Simulation summary

crystal & symmetry & case & expt. & functional & remark & result \\
\hline
Cd2 In1 Pt9 & P-3m1 & - & - & HSEsol+SOC & - & density of states N(E) averaged over approximately EF ± 0.4 eV 0.637 states/eV per atom; mixing enthalpy with respect to Pm-3m Pt3In and Pm-3m Pt3Cd 5.677 meV/atom \\
SnPbGe10 & Cm & - & - & r²SCAN & - & cell volume per atom 25.3 A^3/atom \\
Al3 In1 P2 Sb2 & P-4m2 & - & - & evGW0@PBEsol & - & calculated band gap 1.75 eV \\
Sc2 Se4 Ti1 & Cmmm & - & - & r²SCAN & - & magnetization M 0.20 μB/atom \\
Be2 S1 Se2 Zn1 & Cmc21 & - & - & GGA-PBEsol & - & min. optical phonon freq. at Γ (imag. as negative) 80.05 cm⁻¹ \\
Na4GaI5 & C2/m & - & - & WC & doubtful: it includes the strain energy of another functional's geometry & formation energy -1.23 eV/atom \\
Be4 Se1 Te3 & Amm2 & +1% isotropic strain within the (010) plane & - & r²SCAN & - & min. optical phonon freq. at Γ (imag. as negative) 28.98 cm⁻¹ \\
Ca1 Sn1 Te2 & C2/m & - & - & GGA-PBEsol & - & cell volume per atom 31.3 A^3/atom \\
As1 Cu1 O1 Pd1 & P4/nmm & - & - & MACE-MPA-0 (machine-learned potential) & without LO-TO splitting & maximum zone-center phonon frequency (no LO-TO splitting) 449 cm⁻¹ \\
N2 W1 & Fd-3m & +3.6% isotropic strain within the (001) plane & - & DFT-LDA & - & strain energy 20.69 meV/atom; direction-averaged in-plane stress σip (positive for tension) 3.865 GPa \\
Al1 Cs1 Se3 & Cc & under biaxial strain of +1.6% in the (001) plane, other dimensions fixed & - & HSE & doubtful: two programs disagree under PBEsol & shortest Cs–neighbor distance in the first coordination shell 3.776 Å; distance from Cs to its farthest first-shell neighbor 4.163 Å \\
In5N2PSbAs & Cm & - & - & HLE17 & - & density of states N(E) averaged over approximately EF ± 0.2 eV 0.107 states/eV per atom \\
Ag3 Pt5 & R-3m & - & - & r²SCAN+D3(BJ) & - & cell volume per atom 15.6 A^3/atom \\
CoO & Cmc21 & - & CoO (Fm-3m): volume = 9.68 Å³/atom (diffraction) & HSEsol & doubtful: it relaxed to a cell whose proportions differ from the given one's by over 8% & cell volume per atom 11.5 A^3/atom \\
Ca2 Ge3 Ru4 Si1 Sr2 & I4mm & +0.8% isotropic strain within the (001) plane & - & rev-vdW-DF2 & - & calculated band gap 0.00 eV \\
Cd5Se2Te3 & I-4m2 & - & CdSe0.4Te0.6 (alloy): band gap = 1.32 eV (minimum of gap versus composition) & MVS & - & calculated band gap 1.90 eV \\